Computed values

| Formula | Space group | Functional | Remark | Result | lab value |
|---|---|---|---|---|---|
| P63/mmc Sr(0001) on Pmmn Cu3Sn(001), fit 3 | - | r²SCAN+rVV10 | - | work of interfacial separation 1.87 J/m^2; shortest nearest-neighbor distance across the interface 3.12 Å; contact potential difference Φ(Sr) − Φ(Cu₃Sn) -1.78 eV | - |
| monoclinic Pd₄Fe₃ | C2/m | r2SCAN | - | average volume per atom 13.9 A^3/atom | - |
| TiN (100) [Fm3̄m] on top of InSe (0001) [R3m], lattice match 2 | - | r²SCAN+rVV10 with HSE06 band edges | this method failed a lab check: a barrier's change between two metals on one substrate | electron injection barrier -0.444 eV; hole injection barrier 1.57 eV | - |
| Bi₃Se₄ (0001) [R3̄m] on top of BaTi₂O₅ (001) [C2] | - | r²SCAN+rVV10 with HSE06 band edges | this method failed a lab check: a barrier's change between two metals on one substrate | electron injection barrier 2.69 eV; hole injection barrier 0.880 eV | - |
| PtO₂ (100) [Pnnm] grown on InGaP₂ (112) [P4̄m2] [zincblende (110)] | - | r²SCAN+rVV10 | - | work of interfacial separation 2.78 J/m^2; shortest nearest-neighbor distance across the interface 1.61 Å; interface dipole potential step ΔV 1.87 eV | - |
| Au (111) [Fm3̄m] on top of BiI₃ (0001) [R3̄] | - | r²SCAN+rVV10 with HSE06 band edges | this method failed a lab check: a barrier's change between two metals on one substrate | electron injection barrier -0.0939 eV; hole injection barrier 2.10 eV | - |
| monoclinic Ga₇Y₂ (101̄) | C2/m | r2SCAN | - | specific surface energy 0.88 J/m^2 | - |
| CdCN₂ (011̄2) [R3̄m] grown on Zn₂PN₃ (100) [Cmc2₁] | - | r²SCAN+rVV10 | - | work of interfacial separation 0.927 J/m^2; shortest nearest-neighbor distance across the interface 2.06 Å; interface dipole potential step ΔV -0.270 eV | - |
| Cmcm V2B3(010) on I4/mmm Ba2HfS4(001) | - | r²SCAN+rVV10 | - | shortest nearest-neighbor distance across the interface 2.51 Å; interface dipole potential step ΔV 0.974 eV | - |
| Tb–InAlP₂ (110) interface | - | r2SCAN | - | areal energy density of the interface -2.81 J/m^2 | - |
| Cmm2 V2MoO8(010) on P21/m PbTi3O7(100) | - | r²SCAN+rVV10 | - | work of interfacial separation 1.00 J/m^2; shortest nearest-neighbor distance across the interface 1.85 Å; interface dipole potential step ΔV 1.32 eV | - |
| ZrTe₃ (001) [P2₁/m] on top of YScO₃ (001) [Pnma] | - | r²SCAN+rVV10 with HSE06 band edges | this method failed a lab check: a barrier's change between two metals on one substrate | electron injection barrier 4.76 eV; hole injection barrier 1.55 eV | - |
| MoS₂ (0001) [R3m] grown on Se (101̄0) [P3₁21] | - | r²SCAN+rVV10 | - | work of interfacial separation 0.264 J/m^2; shortest nearest-neighbor distance across the interface 3.25 Å; interface dipole potential step ΔV 0.105 eV | - |
| Pnma TiSi(110) on P3121 GaAsO4(01-12) | - | r²SCAN+rVV10 with HSE06 band edges | this method failed a lab check: a barrier's change between two metals on one substrate | electron injection barrier 1.34 eV; hole injection barrier 3.97 eV | - |
| NdOCl (001) [P4/nmm] grown on Si (110) [Fd3̄m], lattice match 2 | - | r²SCAN+rVV10 | - | work of interfacial separation 0.185 J/m^2; shortest nearest-neighbor distance across the interface 3.23 Å; interface dipole potential step ΔV -0.216 eV | - |
| Fm-3m Xe(111) on R-3c Al2O3(0001) | - | r²SCAN+rVV10 | - | work of interfacial separation 0.258 J/m^2; shortest nearest-neighbor distance across the interface 3.13 Å; interface dipole potential step ΔV -0.443 eV | - |
| Fe3Co3Si2 | R3m | r2SCAN | - | maximum atomic magnetic moment μ_max 2.96 Bohr magnetons; spontaneous magnetization 1.477 T; absolute DOS spin polarization at EF 100 %; energy of the lowest non-ferromagnetic order relative to the ferromagnetic state 87 meV per magnetic atom | Fe1.5Co1.5Si (alloy, Fm-3m): saturation moment per atom 1.405 μB (1.8 K, SQUID magnetometry) |
| Al (110) [Fm3̄m] grown on AlInP₂ (112) [P4̄m2] [zincblende (110)] | - | r²SCAN+rVV10 | - | shortest nearest-neighbor distance across the interface 2.35 Å; interface dipole potential step ΔV -0.568 eV | - |
| Sr (0001) [P6₃/mmc] grown on PbF₂ (111) [Fm3̄m] | - | r²SCAN+rVV10 | this method failed a lab check: work of separation | work of interfacial separation 1.05 J/m^2 | - |
| ZnSnF₆ (011̄2) [R3̄] grown on ZnO (112̄0) [P6₃mc] | - | r²SCAN+rVV10 with HSE06 band edges | - | valence band discontinuity ΔEv (positive if higher in ZnSnF₆) -2.38 eV; conduction band discontinuity ΔEc (positive if higher in ZnSnF₆) 1.42 eV | - |
| ZrIr₃ (111) [Pm3̄m] grown on Er (0001) [P6₃/mmc] | - | r²SCAN+rVV10 | - | work of interfacial separation 4.33 J/m^2; shortest nearest-neighbor distance across the interface 2.59 Å; contact potential difference Φ(ZrIr₃) − Φ(Er) 1.49 eV | - |
| La₁₀Si₈O₃ (101̄0) [P6/mmm] grown on Ru (0001) [P6₃/mmc] | - | r²SCAN+rVV10 | - | work of interfacial separation 3.36 J/m^2; shortest nearest-neighbor distance across the interface 2.40 Å; contact potential difference Φ(La₁₀Si₈O₃) − Φ(Ru) -2.14 eV | - |
| C2/c LaNbO4(110) on R-3m YOF(0001) | - | r²SCAN+rVV10 | - | work of interfacial separation 0.612 J/m^2; shortest nearest-neighbor distance across the interface 2.48 Å; interface dipole potential step ΔV -0.811 eV | - |
| Ag₂BaSnSe₄ (010) [I222] grown on GaAs (111)B [F4̄3m] | - | r²SCAN+rVV10 with HSE06 band edges | - | valence band discontinuity ΔEv (positive if higher in Ag₂BaSnSe₄) 0.841 eV; conduction band discontinuity ΔEc (positive if higher in Ag₂BaSnSe₄) 0.408 eV | - |
| Cu₂HgSiS₄ (010) [Pmn2₁] grown on CaPtO₃ (010) [Cmcm] | - | r²SCAN+rVV10 with HSE06 band edges | - | valence band discontinuity ΔEv (positive if higher in Cu₂HgSiS₄) -0.0382 eV; conduction band discontinuity ΔEc (positive if higher in Cu₂HgSiS₄) -1.51 eV | - |
| Cu(111) on CaO(001) (rock salt structure) | - | r²SCAN+rVV10 with HSE06 band edges | - | electron injection barrier 2.82 eV | - |
| MgGeAs₂ (001) [I4̄2d] grown on BaZnO₂ (011̄2) [P3₁21] | - | r²SCAN+rVV10 | - | work of interfacial separation 1.22 J/m^2; shortest nearest-neighbor distance across the interface 1.87 Å; interface dipole potential step ΔV 0.103 eV | - |
| cubic Zn₈TeSe₇ (110) | F4̄3m | r2SCAN | - | specific surface energy 0.39 J/m^2 | - |
| BaNb₄O₆ (001) [P4/mmm] grown on CdTe (100) [F4̄3m] | - | r²SCAN+rVV10 | - | shortest nearest-neighbor distance across the interface 2.44 Å; interface dipole potential step ΔV -0.849 eV | - |
| Ru (101̄0) [P6₃/mmc] grown on Ni₃S₂ (101̄1) [R32] | - | r²SCAN+rVV10 | - | work of interfacial separation 3.11 J/m^2; shortest nearest-neighbor distance across the interface 2.29 Å; contact potential difference Φ(Ru) − Φ(Ni₃S₂) 0.103 eV | - |
| P4/nmm ThOS(001) on P4mm BaTiO3(100), fit 2 | - | r²SCAN+rVV10 with HSE06 band edges | - | valence band discontinuity ΔEv (positive if higher in ThOS) 0.965 eV; conduction band discontinuity ΔEc (positive if higher in ThOS) -0.471 eV | - |
| Co₂FeGa (100) [Fm3̄m] grown on BaTiO₃ (100) [P4mm], lattice match 2 | - | r²SCAN+rVV10 | this method failed a lab check: work of separation | work of interfacial separation 3.20 J/m^2 | - |